We ran HSE06+D3 on C2N2O (space group Cmce) (remark: doubtful: two programs disagree under rVV10) and found that its volume is 17.9 Å³/atom.

When the beryllium selenide BeSe2 (space group Pnnm) (pressurized to 2 GPa) is calculated with HSE06, the longest distance from Se to its first shell of neighbours is 2.438 Å and the change in volume is -2.435 %.

When KMgSbBr2Cl4 (space group C2) is calculated with r2SCAN, the volume is 31.2 Å³/atom.

We ran LDA on Ti2Ir2CoCuAl2 (space group P-4m2) (parallel spin alignment) and found that its volume is 13.2 Å³/atom.

We ran PBEsol on the francium gold bromide Fr4AuBr3 (space group Cmmm) and found that its longitudinal speed of sound in a polycrystal is 1.816 km/s, its transverse speed of sound in a polycrystal is 0.958 km/s and its elastic Debye temperature is 87.37 K.

We ran r2SCAN on TiTa2Mo (space group Fm-3m) and found that its calculated band gap is 0.00 eV.

We ran MACE-MPA-0 (machine-learned potential) on LaNi2Si2N (space group P4/mmm) and found that its energy of formation is -0.47 eV/atom.

When Cs2PdF3I (space group Amm2) is calculated with PBEsol (remark: doubtful), the hole mass (harmonic mean over directions) is 1.231 m_e.

When La2Co2PbGe3Si2 (space group Cm) is calculated with LDA (remark: doubtful: it includes the strain energy of another functional's geometry), the energy of formation is -0.51 eV/atom.

When Ge3Si3N8 (space group R3) (+1.5% biaxial strain in the (0001) plane, other dimensions held) is calculated with PBEsol, the static permittivity is 10.6.

We ran PET-OMat-S (machine-learned potential) on Ga5AgSeS7 (space group R3m) and found that its elastic constant C11 is 107.8 GPa, its elastic constant C12 is 58.39 GPa, its elastic constant C13 is 38.85 GPa, its elastic constant C33 is 122.9 GPa and its elastic constant C44 is 11.34 GPa.

When rhombohedral diindium trioxide (applied [1-100]–[11-20] shear of +2.25%) is calculated with DD-RSH-CAM, the calculated smallest direct gap is 3.560 eV. Measurements on unstrained In2O3 (cubic bixbyite, Ia-3) find a band gap of 2.7 eV (single crystal, photoemission).

We ran rVV10 on the tungsten selenide W5Se2 (space group I4/mmm) and found that its bulk modulus is 105 GPa.

We ran MACE-MPA-0 (machine-learned potential) on HfCdGa2 intermetallic (space group P4/mmm) (constrained to the HfZnGa2 lattice) and found that its shear modulus (Hill average) is 81.88 GPa, its Young's modulus (Hill average) is 215.2 GPa, its elastic constant C11 is 277.5 GPa, its elastic constant C12 is 166.3 GPa, its elastic constant C13 is 145.7 GPa and its elastic constant C33 is 270.3 GPa.

When Ni3In2 intermetallic (space group Fddd) is calculated with PBEsol, the density of states within about 0.2 eV of the Fermi level is 0.652 states/eV per atom.

When the rubidium praseodymium selenide RbPrSe2 (space group R-3m) (+1.6% isotropic strain within the (10-10) plane) is calculated with HSE06, the largest spin moment on one atom is 1.912 μB.

We ran PBEsol on SrRuTeO6 (space group P-31c) (remark: doubtful: the gap is so narrow that the bands may be crossed or inverted) and found that its calculated band gap is 0.07 eV.

We ran PBEsol on the lutetium scandium silicide LuScSi (space group I4/mmm) and found that its density of states within about 0.2 eV of the Fermi level is 1.210 states/eV per atom.

When Sc2MnRu3 (space group P-3m1) is calculated with mBEEF, the net moment is 0.49 μB/atom.

We ran PBEsol on Ga4N2PAs (space group P3m1) and found that its energy of formation is -0.18 eV/atom.

We ran vdW-DF2 on Re3Se2Te4 (space group P-6m2) (remark: doubtful: it includes the strain energy of another functional's geometry) and found that its energy of formation is 0.29 eV/atom.

We ran SG4 on Zn4Hg3Se3Te4 (space group R3m) (-2% isotropic strain within the (0001) plane) and found that its energy relative to the unstrained cell is 6.000 meV/atom and its mean in-plane stress, positive in tension is -1.672 GPa.

We ran SCAN on the cesium iridium fluoride CsIrF6 (space group R-3m) (ε_[0001] = +1.5%, uniaxial) and found that its net moment is 0.25 μB/atom.

When Mn2CoGe (space group P4/mmm) is calculated with MACE-MPA-0 (machine-learned potential) (remark: without LO-TO splitting), the top optical phonon is 267 cm-1.

When HfZr2PtAu2Al3 (space group Amm2) (-4.5% isotropic strain within the (001) plane) is calculated with OFR2, the reflectance at 589 nm is 52.98 %, the refractive index at 589 nm is 3.513, the extinction coefficient at 589 nm is 3.085, the refractive index at 193 nm is 1.865 and the extinction coefficient at 193 nm is 2.159.

We ran SevenNet-0 (machine-learned potential) on In5BN5As (space group Cm) (remark: without LO-TO splitting) and found that its top optical phonon is 1670 cm-1.

When beta-molybdenum digermanide (space group I4/mmm) (+1.6% strain along the [110] axis, no transverse cell relaxation) is calculated with r2SCAN, the density of states within about 0.2 eV of the Fermi level is 0.152 states/eV per atom, the mean Fermi velocity is 4.111 10⁵ m/s, the energy relative to the unstrained cell is 4.248 meV/atom and the uniaxial stress, positive in tension is 5.846 GPa.

When the hafnium platinum nickel silicide Hf2PtNiSi2 (space group R3m) is calculated with r2SCAN, the elastic Debye temperature is 357.1 K.

We ran PBEsol on Cs2CdPb intermetallic (space group Cmcm) and found that its volume is 45.4 Å³/atom.

We ran LC-ωPBE on ordered Zr0.5Hf0.5S1.75Se0.25 (space group Cm) and found that its calculated band gap is 5.63 eV.

When B2Al5As4Bi3 (space group R3m) (pressurized to 1 GPa) is calculated with r2SCAN, the lattice constant a is 4.025 Å, the lattice constant c is 70.20 Å, the density is 5.480 g/cm³, the mean distance to the nearest neighbour is 2.420 Å, the shortest distance from B to its first shell of neighbours is 2.358 Å and the longest distance from B to its first shell of neighbours is 2.447 Å.

When CaCoF5 (space group Immm) is calculated with r2SCAN, the largest spin moment on one atom is 3.219 μB.